Formula & Space group & expt. & Functional & Remark & Result \\
\hline
MnTaO$_4$ & #2 & - & r2SCAN & - & largest atomic moment 3.23 μB; magnetisation 0.00 T; lead of parallel spins over the best other order -23 meV per magnetic atom \\
NiIn18Mo2O36 & P1 & - & r²SCANh & the magnetic order is undecided & largest atomic moment 0.69 μB; magnetisation 0.03 T; lead of parallel spins over the best other order 10 meV per magnetic atom \\
Gd3InO6 & Ia-3 & - & r²SCAN+rVV10 & - & largest atomic moment 6.84 μB; magnetisation 0.00 T; lead of parallel spins over the best other order -5 meV per magnetic atom \\
Sr$_{23}$Hf$_4$OsO$_{32}$ & #65 & - & r2SCAN & - & largest atomic moment 2.70 μB; magnetisation 0.05 T \\
Sr$_2$V$_3$O$_9$ & #9 & - & r2SCAN & - & largest atomic moment 0.68 μB; magnetisation 0.00 T; lead of parallel spins over the best other order -6 meV per magnetic atom \\
HfWO4 & P2/c & - & r²SCAN+rVV10 & the magnetic order is undecided & largest atomic moment 0.44 μB; magnetisation 0.00 T; size of the spin polarisation at Fermi level 0.00 %; lead of parallel spins over the best other order -4 meV per magnetic atom \\
MnPd$_{12}$Cu$_6$ & #148 & - & r2SCAN & - & largest atomic moment 4.15 μB; magnetisation 0.00 T; size of the spin polarisation at Fermi level 0.00 %; lead of parallel spins over the best other order -9 meV per magnetic atom \\
Cs7BaPd4I24 & Fmm2 & - & HSEsol & - & largest atomic moment 0.16 μB; magnetisation 0.01 T \\
Gd$_2$CF$_2$ & #164 & - & r2SCAN & - & largest atomic moment 6.92 μB; magnetisation 0.00 T; lead of parallel spins over the best other order -4 meV per magnetic atom \\
alpha-iron(III) oxide & - & ordered moment 4.9 μB (α, for Fe, 4.2 K), saturation magnetisation 0.00276 T (hematite (α), weak parasitic ferromagnetism, approximate) & r2SCAN & - & largest atomic moment 3.70 μB; magnetisation 0.00 T; lead of parallel spins over the best other order -397.9 meV per magnetic atom \\
La$_7$Cu$_{16}$InO$_{32}$ & #5 & - & HSE06 & - & largest atomic moment 0.71 μB; magnetisation 0.00 T; lead of parallel spins over the best other order -1 meV per magnetic atom \\
Ta$_2$Mn$_3$Ir & #194 & - & r2SCAN & - & largest atomic moment 2.65 μB; magnetisation 0.00 T; size of the spin polarisation at Fermi level 0.00 %; lead of parallel spins over the best other order -105 meV per magnetic atom \\
Y$_{17}$CoZr$_6$O$_{36}$ & #1 & - & r2SCAN & the magnetic order is undecided & largest atomic moment 1.88 μB; magnetisation 0.00 T \\
Y$_5$Se$_2$ & #15 & - & r2SCAN & - & largest atomic moment 0.28 μB; magnetisation 0.00 T; size of the spin polarisation at Fermi level 0.00 %; lead of parallel spins over the best other order -18 meV per magnetic atom \\
YFe5Al7 & Imm2 & YFe5Al7 (I4/mmm): saturation moment per atom 0.446 μB (iron magnetization per formula unit) & r2SCAN & - & largest atomic moment 2.69 μB; magnetisation 0.65 T; size of the spin polarisation at Fermi level 24 %; lead of parallel spins over the best other order 15 meV per magnetic atom \\
gadolinium aluminate perovskite & #62 & ordered moment 6.1 μB (for Gd, below 0.83 of the Néel temperature, neutron diffraction) & HSE06 & - & largest atomic moment 6.87 μB; magnetisation 0.00 T; lead of parallel spins over the best other order -1 meV per magnetic atom \\
CePd3In2 & Pnma & - & r2SCAN & - & largest atomic moment 0.94 μB; size of the spin polarisation at Fermi level 0.00 % \\
FeAl & P4/mmm & FeAl (Pm-3m): ordered moment 0 μB (for Fe) & r2SCAN & - & largest atomic moment 2.26 μB; magnetisation 0.00 T; size of the spin polarisation at Fermi level 0.00 %; lead of parallel spins over the best other order -176 meV per magnetic atom \\
Zr$_3$Fe$_4$Ge$_4$ & #71 & - & r2SCAN & - & largest atomic moment 2.43 μB; magnetisation 0.00 T; size of the spin polarisation at Fermi level 0.00 %; lead of parallel spins over the best other order -8 meV per magnetic atom \\
Sr$_3$MnN$_3$ & #176 & - & r2SCAN & - & largest atomic moment 1.29 μB; magnetisation 0.18 T; size of the spin polarisation at Fermi level 99 %; lead of parallel spins over the best other order 16 meV per magnetic atom \\
FeCo6Ga5 & Cmmm & - & r2SCAN & - & largest atomic moment 3.06 μB; magnetisation 0.00 T; size of the spin polarisation at Fermi level 0.00 %; lead of parallel spins over the best other order -15 meV per magnetic atom \\
Cu$_3$MgFe$_2$O$_8$ & #12 & - & r²SCAN+U & - & largest atomic moment 3.70 μB; magnetisation 0.41 T; size of the spin polarisation at Fermi level 100 %; lead of parallel spins over the best other order -193 meV per magnetic atom \\
Cd$_8$Zn$_3$OsTe$_{12}$ & #1 & - & r2SCAN & - & largest atomic moment 1.06 μB; magnetisation 0.00 T; lead of parallel spins over the best other order -4 meV per magnetic atom \\
Sm2Mn2O7 & Fd-3m & - & r2SCAN & 4f moments left out & largest atomic moment 2.61 μB; magnetisation 0.55 T; lead of parallel spins over the best other order 1 meV per magnetic atom \\
Cu$_3$Nb$_2$O$_8$ & #2 & ordered moment 0.89 μB (for Cu, the larger of two copper sites' moments, at 1.6 K, by neutron diffraction, on a powder) & r²SCAN+rVV10 & - & largest atomic moment 0.67 μB; magnetisation 0.00 T; lead of parallel spins over the best other order -11 meV per magnetic atom \\
HfZrCoAs & #11 & - & r2SCAN & - & largest atomic moment 0.89 μB; magnetisation 0.00 T; size of the spin polarisation at Fermi level 0.00 %; lead of parallel spins over the best other order -16 meV per magnetic atom \\
BaY2CoO5 & Pnma & - & r²SCAN+U & - & largest atomic moment 2.50 μB; magnetisation 0.00 T; lead of parallel spins over the best other order -1 meV per magnetic atom \\
MgFe(CO$_3$)$_2$ & #148 & - & r²SCAN+rVV10 & - & largest atomic moment 3.45 μB; magnetisation 0.00 T; lead of parallel spins over the best other order -1 meV per magnetic atom \\
GaMoO$_2$ & #13 & - & r2SCAN & - & largest atomic moment 0.43 μB; magnetisation 0.00 T; size of the spin polarisation at Fermi level 0.00 % \\
CaFeO(AsO$_4$) & #2 & - & r²SCAN+U & - & largest atomic moment 3.83 μB; magnetisation 0.00 T; lead of parallel spins over the best other order -140 meV per magnetic atom \\
GdTh$_5$ & #65 & - & r2SCAN & - & largest atomic moment 7.40 μB; magnetisation 0.00 T; size of the spin polarisation at Fermi level 0.00 %; lead of parallel spins over the best other order -23 meV per magnetic atom \\
CaNi & #166 & - & r2SCAN & the magnetic order is undecided & largest atomic moment 0.17 μB; magnetisation 0.03 T; size of the spin polarisation at Fermi level 29 %; lead of parallel spins over the best other order 0.0 meV per magnetic atom \\